crystal & symmetry & system & functional & calculated VBM–CBM gap [eV] & experiment \\
\hline
GaO$_{4}$Zn$_{3}$ & I$\bar{4}$2m, tetragonal & - & HISS & 0.00 & - \\
alpha-Bi2SeO5 & Aem2 & -0.8% biaxial strain in the (100) plane & HSE06+D3(BJ) & 4.10 & - \\
Cu3Au-type Pt$_{3}$V & - & uniaxial [001] strain of +3% & HISS & 0.00 & - \\
Hf$_{4}$N$_{4}$OS & Cmmm, orthorhombic & - & DFT (r2SCAN) & 1.84 & - \\
B1 gallium mononitride & - & - & rSCAN & 1.13 & GaN (P63mc): band gap = 3.36 eV (bulk) \\
ZnAl2HfN4 & I-42m & - & vdW-DF2 & 2.87 & - \\
C$_{5}$N$_{4}$ & R3c, rhombohedral & - & r²SCAN50 & 10.62 & - \\
CsF$_{4}$O$_{2}$OsRb & Cm, monoclinic & (001) in-plane biaxial strain of +3%, no out-of-plane cell relaxation & B1WC & 2.96 & - \\
ordered Mg$_{0.75}$Zn$_{0.25}$Se$_{0.75}$Te$_{0.25}$ & Pm, monoclinic & using the Cd$_{3}$ZnSe$_{3}$Te cell parameters & hybrid DFT (HSE06) & 2.53 & - \\
NaO$_{2}$Rb$_{5}$Te & P4/mmm, tetragonal & - & HISS & 2.15 & - \\
cubic perovskite caesium magnesium chloride & - & 4 GPa & DFT (r2SCAN) & 5.41 & CsMgCl3 (P63/mmc) at ambient pressure: band gap = 8.5 eV \\
InCdF3 & Pm-3m & - & DD-r²SCANH & 5.24 & - \\